DFT results

tetragonal TiRhPtAl (I-4m2) by PET-OMat-S (machine-learned potential) -> cell volume per atom 14.8 Å³ per atom
rhombohedral SnPS3 (R-3) by optB88-vdW -> cell volume per atom 24.7 Å³ per atom; vs expt.: SnPS3 (P21/c): volume = 22.66 Å³/atom (diffraction)
rhombohedral ordered Hg0.5Zn0.5S0.5Se0.5 (R3m), biaxially strained by -1% in the (0001) plane by r2SCANh -> cell volume per atom 23.9 Å³ per atom
monoclinic ordered Al1.5Ga0.5O3 (Pc), uniaxially strained by +2% along [010] by r2SCAN meta-GGA -> cell volume per atom 8.7 Å³ per atom
3R-molybdenum diselenide, uniaxially strained by +1.5% along [1-100] by HSE06+D3 -> cell volume per atom 20.3 Å³ per atom
orthorhombic CuIrSiS4 (Imma) by r2SCAN meta-GGA -> cell volume per atom 16.6 Å³ per atom
rhombohedral ordered Mg0.5Zn0.5S (R3m), biaxially strained by -1.5% in the (0001) plane by PBEsol+D3(BJ) -> cell volume per atom 20.3 Å³ per atom
trigonal ordered Ga0.5Al0.5Te0.5S0.5 (P3m1), biaxially strained by -0.8% in the (0001) plane by PET-OMAD-S+D3(BJ) (machine-learned potential) -> cell volume per atom 23.7 Å³ per atom
tetragonal ordered Mg0.75Cd0.125Zn0.125Se (P4/mmm) by r2SCAN meta-GGA -> cell volume per atom 20.7 Å³ per atom
tetragonal Mg2AgInTe4 (I-42m) by r2SCAN+D4 -> cell volume per atom 33.5 Å³ per atom
Sc2SiGeSe6 (R3), -3% biaxial strain in the (0001) plane by DFT-LDA -> cell volume per atom 22.1 Å³ per atom
Sc2HfPd (P4/mmm) by r2SCAN meta-GGA -> cell volume per atom 20.4 Å³ per atom